r2SCAN gives BeRe5Zr3 (R-3) a formation energy of -0.40 eV per atom.

r2SCAN+U gives Ba3Mo2O8 (C2) a formation energy of -2.65 eV per atom.

revTPSS gives Hf2BBi2 (P-3m1) a formation energy of -0.48 eV per atom.

r2SCAN+rVV10 gives SiO2 (C2/m) a formation energy of -3.02 eV per atom. Experiment gives SiO2 (phase not stated) a formation enthalpy of -908.3 kJ/mol (298 K).

r2SCAN predicts that BaZrO3 (barium zirconium oxide) (P63/mmc) has a formation energy of -3.53 eV per atom. In experiments on BaZrO3 (Pm-3m), the formation enthalpy is -1780 kJ/mol (298 K, Barin's thermochemical tables).

r2SCAN predicts that NaSi8Y7 (Pmmn) has a formation energy of -0.79 eV per atom.

r2SCAN gives Ga4In6KO16Tl (P2/m) a formation energy of -1.84 eV per atom.

r2SCAN+rVV10 gives HfSe4Ta (P21/m) a formation energy of -1.21 eV per atom.

r2SCAN predicts that Ir5Y (P6/mmm) has a formation energy of -0.30 eV per atom.

r2SCAN predicts that LiNi16Si24Te8 (P3m1) has a formation energy of -0.29 eV per atom.

r2SCAN predicts that BCo2Fe (Pnma) has a formation energy of -0.18 eV per atom.

r2SCAN+rVV10 predicts that CsO5Sc3 (P-6m2) has a formation energy of -3.38 eV per atom.